{"formula": "Fe-Al-Ga compound Fe2Al3Ga", "sg": "C2", "case": "-0.5% (001) biaxial strain", "xc": "HSE06", "calculated band gap [eV]": 0.66}
{"formula": "Mg2PtO4 (magnesium platinum oxide)", "sg": "Cmmm", "xc": "evGW0@r2SCAN", "calculated minimum direct band gap [eV]": 4.541}
{"formula": "AgAsAuO8PSr2", "sg": "Amm2", "xc": "PBEsol+D3(BJ)", "formation enthalpy [eV/atom]": -1.90}
{"formula": "PbPtS2Se", "sg": "C2/m", "case": "constrained to the PtGeS2Se lattice", "xc": "optB88-vdW", "remark": "doubtful: the gap is so narrow that the bands may be crossed or inverted", "calculated minimum direct band gap [eV]": 0.068}
{"formula": "Fr2K2Br3Cl", "sg": "Pm", "xc": "r2SCAN", "calculated density [g/cm³]": 3.946, "nearest-neighbor distance averaged over all atoms [Å]": 3.374, "lattice parameter a [Å]": 8.438, "unit-cell edge length b [Å]": 4.869, "unit-cell parameter c [Å]": 8.658, "conventional unit cell angle β [°]": 108.9}
{"formula": "In4Al2As3Bi3", "sg": "P3m1", "xc": "PBEsol", "B0 [GPa]": 45}
{"formula": "Ca-Pt-Ga compound Ca2Pt2Ga", "sg": "Immm", "case": "constrained to the Ca2Pt2Sn lattice", "xc": "HSE06", "calculated band gap [eV]": 0.00}
{"formula": "As4Ga5N", "sg": "I-4m2", "xc": "PET-MAD-S 1.6 (machine-learned potential)", "elastic tensor component C44 [GPa]": 62.64, "ν_VRH": 0.239, "empirically predicted hardness HV [GPa]": 7.479, "polycrystalline longitudinal sound velocity [km s⁻¹]": 5.136, "shear sound speed (polycrystalline) [km s⁻¹]": 3.006, "Debye temperature ΘD from the average sound velocity [K]": 365.2}
{"formula": "Rh-Cu-In compound Rh3Cu2In", "sg": "P4/mmm", "case": "constrained to the Rh3Zn2In lattice", "xc": "r2SCAN", "directionally averaged resistivity–mean free path product [10⁻¹⁶ Ω m²]": 10.72, "ab-plane ρ × λ [10⁻¹⁶ Ω m²]": 9.738, "ρ0 × λ (∥ c) [10⁻¹⁶ Ω m²]": 13.41}
{"formula": "BiGaO3", "sg": "R-3", "xc": "rVV10", "remark": "doubtful: it relaxed to a cell whose proportions differ from the given one's by over 8%", "B0 [GPa]": 58}
{"formula": "lithium fluoride (LiF)", "sg": "Fm-3m", "case": "+0.8% (110) biaxial strain", "xc": "HSE06+BSE", "Eb (lowest direct exciton) [eV]": 2.128, "lowest bright exciton energy [eV]": 9.207, "n_BSE(589 nm)": 1.479, "observed": "unstrained LiF (Fm-3m): exciton binding = 1.6 eV (an estimate from experimental data aided by calculation), refractive index = 1.392 (single crystal, average index)"}
{"formula": "BaVF6 (barium vanadium fluoride)", "sg": "R-3m", "xc": "WC", "net magnetization [μB per atom]": 0.12}
{"formula": "Al3As3InSb", "sg": "P3m1", "case": "+3% (10-10) biaxial strain", "xc": "HSE06", "mean atomic volume [Å³ per atom]": 26.9}
{"formula": "YZnNiGe2 (yttrium zinc nickel germanide)", "sg": "I-4m2", "xc": "PBEsol", "B0 [GPa]": 114}
{"formula": "Sc2Pb", "sg": "P63/mmc", "xc": "r2SCAN-L", "calculated band gap [eV]": 0.00}
{"formula": "Sc-Hf-Ru-Cu compound ScHfRuCu", "sg": "F-43m", "xc": "PBEsol", "elastic tensor component C44 [GPa]": 66.49, "orientationally averaged unscreened plasma frequency [eV]": 4.707, "directionally averaged resistivity–mean free path product [10⁻¹⁶ Ω m²]": 11.11, "ν_VRH": 0.349, "polycrystalline longitudinal sound velocity [km s⁻¹]": 4.726, "shear sound speed (polycrystalline) [km s⁻¹]": 2.276}
{"formula": "AlAs5BGa3", "sg": "R3m", "case": "constrained to the Ga3AlBP5 lattice", "xc": "PBEsol", "remark": "without LO-TO splitting", "top zone-centre optical mode [cm⁻¹]": 681}
{"formula": "Ga3AlPAs3", "sg": "Pmm2", "case": "+0.5% biaxial strain in the (001) plane", "xc": "r2SCAN+D4", "remark": "without LO-TO splitting", "top zone-centre optical mode [cm⁻¹]": 422}
{"formula": "Bi2Cl2STe", "sg": "P3m1", "xc": "r2SCAN+D3(BJ)", "remark": "without LO-TO splitting", "top zone-centre optical mode [cm⁻¹]": 249}
{"formula": "CaAuB (calcium gold boride)", "sg": "P-6m2", "case": "constrained to the CaIrB lattice", "xc": "LDA", "density of states within about 0.2 eV of the Fermi energy [states/eV per atom]": 0.586}
{"formula": "BaCaO6SrW", "sg": "I-4", "xc": "r2SCAN", "mean atomic volume [Å³ per atom]": 14.4}
{"formula": "Ta3Nb3S4 (tantalum niobium sulfide)", "sg": "Amm2", "xc": "rVV10", "B0 [GPa]": 79}
{"formula": "InFeB2O6", "sg": "R-3", "xc": "MACE-MPA-0 (machine-learned potential)", "remark": "not the ground state", "Hill-averaged shear modulus GH [GPa]": 74.73, "Young's modulus (Voigt–Reuss–Hill average) [GPa]": 192.6, "elastic tensor component C11 [GPa]": 319.7, "elastic tensor component C12 [GPa]": 125.2, "elastic tensor component C13 [GPa]": 90.24, "elastic tensor component C33 [GPa]": 182.7}
{"formula": "Sc2ZnTiO6 (scandium zinc titanium oxide)", "sg": "R-3", "xc": "LDA", "remark": "doubtful", "electron band mass [m_e]": 1.61}